Tb5Br8 (C2/m): theory against experiment

### Volume
| source | value | notes |
|---|---|---|
| r²SCAN+rVV10 | 30.33 Å³/atom | calculated |
| experiment | 30.01 Å³/atom | diffraction |